Computed values

- Bi2O2Se (I4/mmm), neutral interstitial H atom (H_{i}), vs. pure elements, 25 atoms/cell: r2SCAN formation energy E_f 1.4 eV
- TeSeO6 (P2_1/c): PBEsol (remark: doubtful: it includes the strain energy of another functional's geometry) formation enthalpy -0.6 eV/atom
- GaScAl2B2N6 (Cm): PBEsol (remark: doubtful: it includes the strain energy of another functional's geometry) formation enthalpy -1.1 eV/atom
- RbK2TaO8 (I-4): MACE-MPA-0 (machine-learned potential) V/N 17 Å³ per atom
- GaAl (Cmmm), (100) surface, 6.1 Å film: PET-MAD-S 1.6 (machine-learned potential) surface energy 0.7 J/m^2
- TiNiGa(10-10) surface (P-62m), 17.4 Å slab: PBEsol mean nearest-neighbour (NN) spacing 2.457 Å, film thickness t from the outermost nuclear positions 15.89 Å, shortest interatomic distance d_min 2.396 Å
- NaLaZr2O6 (I-42m): r2SCAN (remark: doubtful) formation enthalpy -3.5 eV/atom
- TaW3Ag (Cm): PBE density of electronic states g(E) within roughly 0.2 eV on either side of the Fermi level 0.652 states/eV per atom
- TiReSi (P-62m), neutral Re on the Si site (Re_{Si}) (6-fold site), vs. pure elements, 27 atoms/cell: PET-OMat-S (machine-learned potential) formation energy E_f 3.6 eV
- Ge3SSeTe (P3m1), (11-20) surface, 6.0 Å film: r2SCAN (remark: doubtful: the cells may differ in a second way, such as a distortion that only some of them made, so their differences needn't come from the stated change) calculated minimum direct band gap 0.578 eV
- Cs4PdNiSb4(010) surface (C2/m), 15.1 Å slab: HSEsol (remark: doubtful: the cells may differ in a second way, such as a distortion that only some of them made, so their differences needn't come from the stated change) calculated minimum direct band gap 1.205 eV
- SnSi11 (C2): PBE (remark: doubtful) electron effective mass 0.37 m_e
- ferroelectric LiTaO3 (R3c): mBJ calculated Eg 5.1 eV; vs experimental value: band gap 4.71 eV (UV absorption edge)
- ReFe3(0001) surface (P6_3/mmc), 6.0 Å slab: r2SCAN (remark: doubtful) density of electronic states g(E) within roughly 0.2 eV on either side of the Fermi level 1.046 states/eV per atom
- Y9Sc2InN12 (C2/m): PET-OMAD-S (machine-learned potential) formation enthalpy -1.7 eV/atom
- MgP2TiS6 (C2), 2D slab, 2 ML: PBE+rVV10L (remark: not the ground state) total density of states (TDOS) at EF 0.347 states/eV per atom, spin polarization ratio near the Fermi energy 48.99 %, highest spin magnetic moment among all atomic sites 1.236 Bohr magnetons
- Au3CuSn4(100) surface (C2/m), 11.0 Å slab: PBE surface energy 0.8 J/m^2
- Ge5Si(100) surface (Imm2), 8.1 Å layer with hydrogen surface passivation: PW91 IP 4.6 eV
- PtNiGeSi(100) surface (Pmn2_1), 7.0 Å slab: RPBE density of electronic states g(E) within roughly 0.2 eV on either side of the Fermi level 0.470 states/eV per atom
- Al (I4/mmm): RPBE density of electronic states g(E) within roughly 0.4 eV on either side of the Fermi level 0.408 states/eV per atom, maximum phonon frequency at Γ (simulation cell) 309.7 cm^-1
- K3S2O (P3): LDA hole eff. mass (directional harmonic avg.) 1.816 m_e
- fcc Au: PBE V/N 18 Å³ per atom; vs experimental value: volume 16.96 Å³/atom (diffraction)
- Cs2MnTe2 (C2/c), Rb-for-Cs substitution (Rb_{Cs}), substituted fraction x = 1/12: r2SCAN unit-cell parameter a 10.72 Å, b-axis lattice constant 15.36 Å, lattice parameter c 7.151 Å, average of the 10 shortest interatomic distances from the doping site 3.995 Å, volume change per atom -0.775 %
- MnZn(110) surface (Pm-3m), 4.2 Å slab: PBEsol density of electronic states g(E) within roughly 0.2 eV on either side of the Fermi level 1.390 states/eV per atom, spin polarization ratio near the Fermi energy -68.28 %, highest spin magnetic moment among all atomic sites 3.235 Bohr magnetons